Computed values

compound; symmetry; case; functional; remark; result; measured
Mg2SiO4; P-3m1; Ga on the Si site, 1/6 substitution; rSCAN; -; "calculated widest gap near the Fermi level 5.212 eV; calculated gap between filled and empty levels 0.060 eV"; undoped Mg2SiO4 (forsterite, Pnma): band gap = 8.8 eV (298 K, approximate value)
K2MgCl2I2; I4/mmm; neutral Mg vacancy, 35-site supercell; r²SCAN+D4; -; "calculated widest gap near the Fermi level 4.642 eV; calculated gap between filled and empty levels 0.000 eV"; -
wurtzite-stannite Cu2ZnGeS4; -; -; DD-RSH-CAM; -; "calculated widest gap near the Fermi level 2.371 eV; calculated gap between filled and empty levels 2.371 eV"; band gap = 2.2 eV (orthorhombic)
CaSO4; I4_1/a; neutral S vacancy, 24-site supercell; mTASK; -; "calculated widest gap near the Fermi level 3.872 eV; calculated gap between filled and empty levels 1.448 eV"; -
Ag3PO4; R3c; neutral H interstitial defect, 32-site supercell; HSE; -; "calculated widest gap near the Fermi level 1.477 eV; calculated gap between filled and empty levels 0.000 eV"; -
MgLaNO; Pmc21; -; HSE12s; -; "calculated widest gap near the Fermi level 2.123 eV; calculated gap between filled and empty levels 2.123 eV"; -
AgNCO; P2_1/m; S on the O site, 1/8 substitution; optB88-vdW; -; "calculated widest gap near the Fermi level 1.497 eV; calculated gap between filled and empty levels 1.497 eV"; -
potassium gallium chromium oxide KGaCr2O8; C2/m; neutral Cr vacancy, 36-site supercell; GW (G0W0 from r²SCAN); -; "calculated widest gap near the Fermi level 4.118 eV; calculated gap between filled and empty levels 4.118 eV"; -
scandium manganese nickel oxide Sc2MnNiO6; P2_1/c; neutral Mn vacancy, 40-site supercell; r²SCAN0; not the ground state; "calculated widest gap near the Fermi level 1.716 eV; calculated gap between filled and empty levels 1.716 eV; net spin moment of the cell 13 μB; largest spin moment on one atom 2.923 μB"; -
scandium gallium nitride Sc5GaN6; Pmmm; O on the N site (site 2 of 4), 1/24 substitution; DFT-LDA; -; "calculated widest gap near the Fermi level 0.248 eV; calculated gap between filled and empty levels 0.000 eV"; -
zinc-blende MgSe; -; Rh on the Mg site, 1/27 substitution; LC-ωPBE; doubtful; calculated widest gap near the Fermi level 7.363 eV; undoped MgSe (zincblende, F-43m): band gap = 4.0 eV
matlockite-type CaHCl; -; -; r²SCAN+D4; -; "calculated widest gap near the Fermi level 4.247 eV; calculated gap between filled and empty levels 4.247 eV"; -
Ba2SrB2O6; C2/m; -; RS-DDH; -; "calculated widest gap near the Fermi level 6.606 eV; calculated gap between filled and empty levels 6.606 eV"; -
CuCNS; P63mc; Cr substituting for Cu, 1 in 8; M06-2X; -; "calculated widest gap near the Fermi level 4.049 eV; calculated gap between filled and empty levels 4.049 eV; net spin moment of the cell 5 μB; largest spin moment on one atom 4.253 μB"; undoped CuCNS (P63mc): band gap = 3.6 eV
SeS2; P1; Bi on the Se site (site 1 of 2), 1/12 substitution; HSE06+D3(BJ); -; "calculated widest gap near the Fermi level 1.373 eV; calculated gap between filled and empty levels 1.373 eV; net spin moment of the cell 1 μB; largest spin moment on one atom 0.374 μB"; -
Y2Sc2GaN5; R3m; Zr substituting for Sc (site 2 of 2), 1 in 6; vdW-DF3-opt1; -; "calculated widest gap near the Fermi level 0.286 eV; calculated gap between filled and empty levels 0.000 eV"; -
MgCd4Se2Te3; Cm; neutral Cd vacancy (next to 4 Te), 30-site supercell; AM05; -; "calculated widest gap near the Fermi level 0.327 eV; calculated gap between filled and empty levels 0.000 eV"; -
YInAl6N8; Pm; neutral N vacancy (site 7 of 8), 32-atom cell; TASK; -; "calculated widest gap near the Fermi level 1.871 eV; calculated gap between filled and empty levels 0.000 eV"; -
zinc hafnium oxide Zn2HfO4; C2/m; N on the O site (3-fold site), 1/20 substitution; r²SCANh; -; "calculated widest gap near the Fermi level 2.597 eV; calculated gap between filled and empty levels 2.597 eV; net spin moment of the cell 1 μB; largest spin moment on one atom 0.656 μB"; -
SiO2; P6_322; Te on the Si site, 1/12 substitution; HSE; -; "calculated widest gap near the Fermi level 5.004 eV; calculated gap between filled and empty levels 5.004 eV"; undoped SiO2 (phase not stated): band gap = 8.6 eV
chalcopyrite AgInTe2; -; -; HSE; -; "calculated widest gap near the Fermi level 0.943 eV; calculated gap between filled and empty levels 0.943 eV"; band gap = 0.96 eV
calcium magnesium manganese selenide CaMg2MnSe4; Fmmm; neutral Mn vacancy, 32-site supercell; DFT-LDA; -; "calculated widest gap near the Fermi level 0.507 eV; calculated gap between filled and empty levels 0.000 eV"; -
Hf2TiS2Se4; -; Bi on the S site in a sheet, 1/6 substitution; GGA-PBEsol; -; "calculated widest gap near the Fermi level 0.214 eV; calculated gap between filled and empty levels 0.000 eV"; -
hexagonal perovskite BaNiO3; -; -; PBE0; -; "calculated widest gap near the Fermi level 4.096 eV; calculated gap between filled and empty levels 4.096 eV"; -
Ga2Al3PAs4; R3m; neutral Al-on-P antisite defect, 70-site supercell; CAM-B3LYP; doubtful; "calculated widest gap near the Fermi level 3.115 eV; calculated gap between filled and empty levels 3.115 eV"; -
scandium indium aluminum nitride Sc4In3AlN8; Pm; -; r²SCAN; -; "calculated widest gap near the Fermi level 1.557 eV; calculated gap between filled and empty levels 1.557 eV"; -
bismuth chromium sulfide BiCrS3; P-1; Pb on the Bi site, 1/6 substitution; HSE; -; "calculated widest gap near the Fermi level 0.643 eV; calculated gap between filled and empty levels 0.000 eV; net spin moment of the cell 17 μB; largest spin moment on one atom 3.103 μB"; -
GaAl3As4; P3m1; -; HSE; -; "calculated widest gap near the Fermi level 1.912 eV; calculated gap between filled and empty levels 1.912 eV"; Ga0.25Al0.75As (alloy, F-43m): band gap = 2.0 eV (300 K, indirect, Schottky barrier photoresponse)
SiC; Amm2; neutral Si-on-C antisite defect (next to 1 C), 48-site supercell; GFN1-xTB (tight binding); -; "calculated widest gap near the Fermi level 0.925 eV; calculated gap between filled and empty levels 0.925 eV"; undoped SiC (6H, P63mc): band gap = 3.02 eV
nickel platinum fluoride NiPtF6; R-3; -; HSE; -; "calculated widest gap near the Fermi level 4.083 eV; calculated gap between filled and empty levels 4.083 eV; largest spin moment on one atom 1.781 μB"; -
NiBF5; C2/c; -; BEEF-vdW; "not the ground state; doubtful"; calculated widest gap near the Fermi level 2.507 eV; -
silver indium selenide AgInSe2; R-3m; -; HSE; -; "calculated widest gap near the Fermi level 0.278 eV; calculated gap between filled and empty levels 0.278 eV"; AgInSe2 (I-42d): band gap = 1.2 eV (powder, optical band gap)